First-principles data

* L10 iron palladium: DFT-PBEsol atomic volume 13 Å³/atom
* ordered Cd₀.₂₅Zn₀.₇₅O (space group P-4m2, tetragonal): MACE-MPA-0 (machine-learned potential) atomic volume 13 Å³/atom
* VMoB₃ (space group Cmcm, orthorhombic): MACE-MPA-0 (machine-learned potential) atomic volume 9 Å³/atom
* Zn₃GeS₄ (space group Pmm2, orthorhombic): SevenNet-l3i5 (machine-learned potential) atomic volume 22 Å³/atom
* Sc₃Ru₂Zn₄ (space group C2/m, monoclinic): DFT-HSE06 atomic volume 17 Å³/atom
* ordered Ga₀.₅Al₀.₅Bi (space group Pmm2, orthorhombic), under biaxial strain of +1.5% in the (001) plane: PET-OMat-S (machine-learned potential) atomic volume 34 Å³/atom
* Hf₂SiGeO₈ (space group I-4m2, tetragonal): DFT-HSE06 atomic volume 11 Å³/atom
* TiNi₄In₃ (space group I4/mmm, tetragonal): DFT-r2SCAN atomic volume 15 Å³/atom
* CoAu₆Al (space group P4/mmm, tetragonal): MACE-MPA-0 (machine-learned potential) (remark: not the ground state) atomic volume 17 Å³/atom
* C7H8N4S (space group P21), at 2 GPa: rVV10 atomic volume 9 Å³/atom; vs experiment: C7H8N4S (P21) at ambient pressure: volume = 10.49 Å³/atom (296 K, diffraction)
* SrHOF (space group P6₃mc, hexagonal): WC atomic volume 13 Å³/atom
* Co₂Ni₉As (space group P4/mmm, tetragonal): DFT-r2SCAN atomic volume 11 Å³/atom